Within optB88-vdW, a (001)-oriented slab of CsCl (caesium chloride) (approximately 14 Å thick, with Rb on the outermost Cs sites) is found to have an E_vac − E_VBM of 6.16 eV.
Within HSEsol, a sheet of SnSSe (space group P3m1) (3 layers) (remark: doubtful) is found to have an E_vac − E_VBM of 6.82 eV.
The (11-20) surface of Li2ClBr (space group P3m1) (16.0 Å film) was studied in PBE, where its E_vac − E_VBM equals 7.16 eV.
orthorhombic zinc(II) chloride (100) (film 6.4 angstroms in thickness) was studied in PBE, where its E_vac − E_VBM equals 7.40 eV.
A sheet of Si4H (with Cl for the outermost H) was studied in PBEsol, where its E_vac − E_VBM equals 5.44 eV.
A (001)-oriented slab of SrH2 (strontium dihydride) (approximately 14 Å thick, with Br on the outermost H sites) was studied in PBE, where its E_vac − E_VBM equals 5.91 eV.
Within PBE+D3(BJ), the (110) surface of MgO (space group Fm-3m) (16.4 Å film) is found to have an E_vac − E_VBM of 4.77 eV. Measurements on MgO (Fm-3m) find an ionisation energy of 6.7 eV (MIES).
Within PBEsol, Pb3CdTe4 (11-20) (space group R-3m, No. 166) (film 11.2 angstroms in thickness) is found to have an E_vac − E_VBM of 4.72 eV.
Within LDA, a 2D sheet of beta-hafnium nitride bromide (space group R-3m, No. 166) (1-layer) is found to have an E_vac − E_VBM of 6.32 eV.
Within WC, the (100) surface of NaZnSb (space group P4/nmm) (4.4 Å film) is found to have an E_vac − E_VBM of 3.16 eV.
Sc3AlN4 (11-20) (space group R-3m, No. 166) (film 7.8 angstroms in thickness) was studied in r2SCAN, where its E_vac − E_VBM equals 3.48 eV.
Within PBEsol, a neutral Hf vacancy in a sheet of HfSSe (36-atom cell) is found to have an E_vac − E_VBM of 6.16 eV.
A sheet of GaTeCl (space group Pnnm) (1 layer) was studied in PBE+D3(BJ), where its E_vac − E_VBM equals 6.49 eV.
Within r2SCAN+rVV10, a 2D sheet of α-tin(II) selenide (1-layer) is found to have an E_vac − E_VBM of 4.46 eV. In experiments on SnSe (orthorhombic (GeS-type, Pnma)), the ionisation energy is 4.92 eV ((100) face, XPS secondary cut-off).
Within PBE0@PBE, a 2D sheet of SnGeSeTe (space group Pmc2_1, No. 26) (3L) (remark: doubtful) is found to have an E_vac − E_VBM of 4.87 eV.
Within PBEsol, the (0001) surface of beta-Sn3N4 (space group P63/m) (5.2 Å film) is found to have an E_vac − E_VBM of 5.67 eV. Measurements on Sn3N4 (Fd-3m) find an ionisation energy of 5.9 eV (film).
Within PBE+D3(BJ), a 2D sheet of Bi2Sb2TeSe5 is found to have an E_vac − E_VBM of 5.53 eV.
Within PBE, 3R-LaCuO2 (11-20) (film 3.9 angstroms in thickness) is found to have an E_vac − E_VBM of 4.15 eV.
Within HSE06@PBE, In3AlAs4 (010) (space group Cm, No. 8) (film 8.4 angstroms in thickness) is found to have an E_vac − E_VBM of 5.36 eV.
BaCdSbF (100) (space group P4/nmm, No. 129) (film 9.3 angstroms in thickness) was studied in PBE, where its E_vac − E_VBM equals 3.21 eV.
In2AsSb (11-20) (space group P3m1, No. 156) (film 4.4 angstroms in thickness) was studied in PBEsol, where its E_vac − E_VBM equals 5.15 eV.
Within HSE06@PBE, a (100)-oriented slab of HfO2 (hafnium dioxide) (ca. 8 Å thick) is found to have an E_vac − E_VBM of 8.41 eV.
Within rVV10, a 2D sheet of Ga2AsI (space group Cm, No. 8) (1-layer) is found to have an E_vac − E_VBM of 4.94 eV.
Within PBE, a 2D sheet of WMoO6 (space group Pm, No. 6) (2L) (remark: doubtful) is found to have an E_vac − E_VBM of 7.57 eV.
The (001) surface plane of HfSe2 (hafnium(IV) selenide) (space group P2_1/c, No. 14) (film 9.9 angstroms in thickness) was studied in PBE, where its E_vac − E_VBM equals 5.31 eV.
Within r2SCAN+D3(BJ)-ATM, the (100) surface of BaZrO3 (space group I4/mcm) (11.9 Å film) is found to have an E_vac − E_VBM of 6.18 eV.
The (010) surface of MgCd2ZnTe4 (space group Cm) (11.5 Å film) was studied in PW91, where its E_vac − E_VBM equals 5.42 eV.
A neutral vacant selenium site (Va(Se)) in a sheet of Sn2S3Se (supercell of 36 atoms) was studied in r2SCAN+D3(BJ)-ATM, where its E_vac − E_VBM equals 6.04 eV.
Within PBEsol, MgZnSe2 (11-20) (space group R3m, No. 160) (film 6.1 angstroms in thickness) is found to have an E_vac − E_VBM of 5.82 eV.
Within HSE06@PBE, the (10-10) surface plane of ZnO (zinc monoxide) (film 11.2 angstroms in thickness) is found to have an E_vac − E_VBM of 7.34 eV. In the lab, it shows an ionisation energy of 8 eV ((10-10) face).
Within PBEsol, InGaAlSb3 (100) (space group Imm2, No. 44) (film 4.4 angstroms in thickness) is found to have an E_vac − E_VBM of 4.86 eV.
A 2D sheet of I-copper tungsten sulfide (space group I-42m, No. 121) (1-layer) was studied in PBE, where its E_vac − E_VBM equals 5.67 eV.